Calculated properties

Formula	Symmetry	System	experimental value	Method	Remark	Result
AlGa3La2Pd4	C222	Cu(Pd) center (site 1 of 3), 1 in 12	-	GGA-PBEsol	-	density of states within about 0.4 eV of the Fermi energy 0.674 states/eV per atom
Lu6O12Ru	R-3	Li(i)× center, 38-atom cell	-	AM05	-	density of states within about 0.4 eV of the Fermi energy 0.254 states/eV per atom; spin polarisation near the Fermi level 65.40 %; total spin magnetic moment of the cell 5.007 μB; maximum site-projected spin moment 1.689 μB
AgCoCu	C2/m	-	-	MACE-MPA-0 (machine-learned potential)	-	K0 119 GPa
C2GeSi4	Cm	-	-	AM05	-	density of states within about 0.4 eV of the Fermi energy 0.188 states/eV per atom
S5Se3Sn3W	Cm	W(Se)× center (site 2 of 3), 24-atom cell, from the pure elements	-	SCAN+rVV10	doubtful: it includes the strain energy of another functional's geometry	defect formation enthalpy ΔHf 3.95 eV
Al2NbO9Sr3	P-3m1	Sr(Al)× center, 45-atom cell	-	r²SCAN-L	-	density of states within about 0.4 eV of the Fermi energy 0.376 states/eV per atom
HfLi4Pb4Rh4Ti3	P-43m	-	-	ωB97X	-	absorption edge at α = 10 μm⁻¹ 5.671 eV; R(589 nm) 27.09 %; n at 589 nm 3.171; Im(ñ) at 589 nm 0.000; n at 193 nm 4.723; Im(ñ) at 193 nm 3.201
(100) BCoMg surface	P4/nmm	10.5 Å film	-	r²SCAN	-	surface energy σ 2.09 J m-2
CsCl-type ruthenium monosilicide	-	Re(Si) center, 1 in 16	-	r²SCAN+D3(BJ)-ATM	-	substitution energy E_sub 3.59 eV
(11-20) CdPb4S3Se2 surface	R3m	8.3 Å film	-	GGA-PBEsol	-	EA 3.46 eV
Ni4PbSnYb2	P4/mmm	-	-	HISS	-	calculated electronic band gap 0.00 eV
(100) Ge2LaPdSi surface	I4mm	11.1 Å film	-	GGA-PBEsol	-	WF 3.98 eV
AlGa3S2Se2	P3m1	Ga(Al)× center, 32-atom cell	-	GW (G₀W₀@PBEsol)	-	calculated width of the largest electronic gap close to EF 2.058 eV; calculated HOMO-LUMO energy gap ΔEHL 2.058 eV
Mg2Cd2S3Te	R3m	As substituting for Te, 1 in 4	-	GGA-PBEsol	doubtful: the moment doesn't fit the electron count, so bands are partly filled on this k-mesh	calculated width of the largest electronic gap close to EF 0.208 eV; calculated HOMO-LUMO energy gap ΔEHL 0.000 eV
ReS3SeW	-	two-dimensional structure	-	r²SCAN+SOC	doubtful	WF 4.64 eV
(010) Ba2O2S2Si surface	P21/m	6.1 Å film	-	r²SCAN	-	calculated electronic band gap 3.93 eV
NiRhZn2	P4/mmm	V(Zn)× center, 32-atom cell, from the pure elements	-	r²SCAN+rVV10	-	defect formation enthalpy ΔHf 2.82 eV
InTe	Fm-3m	Gd substituting for In, 1 in 16	-	GGA-PBEsol	-	lattice constant a 6.187 Å; ⟨d⟩ from the doped site to its 6 NNs 3.069 Å; relative variation of the volume per atom 1.460 %
CGe3Si3Sn	R3m	-	-	LDA	-	volume per atom 19.2 Å³ per atom
Al9Cu2Ir	P4/mmm	V(Ir)× center, 48-atom cell	-	HISS	-	density of states within about 0.4 eV of the Fermi energy 0.271 states/eV per atom
Al16Ir7Ti6	Fm-3m	-	-	optB86b-vdW	-	density of states within about 0.4 eV of the Fermi energy 0.555 states/eV per atom
(001) potassium borohydride surface	P42/nmc	16.3 Å film	-	LDA	-	calculated smallest direct gap 5.373 eV
AgAsCs2	Cmcm	-	-	vdW-DF2	-	E_form -0.58 eV/atom
(100) HgMg2Se4Zn surface	I-42m	11.9 Å film	-	N12	-	EA 3.96 eV
Co4CuNi4Ru5	Pm	-	-	HSE06	-	density of states within about 0.4 eV of the Fermi energy 0.426 states/eV per atom; spin polarisation near the Fermi level -15.80 %; maximum site-projected spin moment 2.244 μB
F8Sn2Zr	C2/m	-	-	r²SCAN+rVV10	-	calculated width of the largest electronic gap close to EF 4.093 eV; calculated HOMO-LUMO energy gap ΔEHL 4.093 eV
GaAl5P6	P31m	O substituting for P (site 2 of 3), 1 in 18	-	HSE06	doubtful: it includes the strain energy of another functional's geometry	substitution energy E_sub -0.77 eV
γ′-gallium selenide	R-3m	two-dimensional structure, 3 layers	GaSe (P-6m2): ionisation energy = 5.4 eV (ultraviolet photoemission in ultrahigh vacuum)	r²SCAN+D3(BJ)	-	ionisation energy 5.50 eV
Al3BGa2N6	R3	V(Al)× center, 48-atom cell, from the pure elements	-	GGA-PBEsol	-	defect formation enthalpy ΔHf 8.94 eV
CoPt	P4/nmm	-	CoPt (CuAuI type, P4/mmm): ordered moment = 1.6 μB (for Co, ordered)	r²SCAN	-	density of states within about 0.2 eV of the Fermi energy 0.873 states/eV per atom; average electron speed at the Fermi level 4.057 10⁵ m/s; spin polarisation near the Fermi level -65.26 %; maximum site-projected spin moment 2.120 μB
MnO2	Fd-3m	Fe substituting for Mn, 1 in 8	undoped MnO2 (β): band gap = 0.26 eV (thermal gap from intrinsic conduction, intrinsic conductivity vs temperature)	HSE06	not the ground state	calculated width of the largest electronic gap close to EF 2.909 eV; calculated HOMO-LUMO energy gap ΔEHL 2.909 eV; total spin magnetic moment of the cell 23 μB; maximum site-projected spin moment 3.034 μB
Cu2GeTe4Zn	I-4	vanadium-for-Ge substitution, 1 in 4	-	r²SCAN	doubtful: the moment doesn't fit the electron count, so bands are partly filled on this k-mesh	total spin magnetic moment of the cell 1.895 μB; maximum site-projected spin moment 2.099 μB